Simulation summary

Formula	Space group	expt.	Functional	Debye temperature from elastic wave velocities [K]
HfSiO4	Cmmm	-	DFT-PBE	648.5
L12 TiAl3	Pm-3m	TiAl3 (I4/mmm): Debye temperature = 681 K (single crystal, 295 K, from elastic constants, ultrasonic velocities)	MACE-MPA-0 (machine-learned potential)	582.3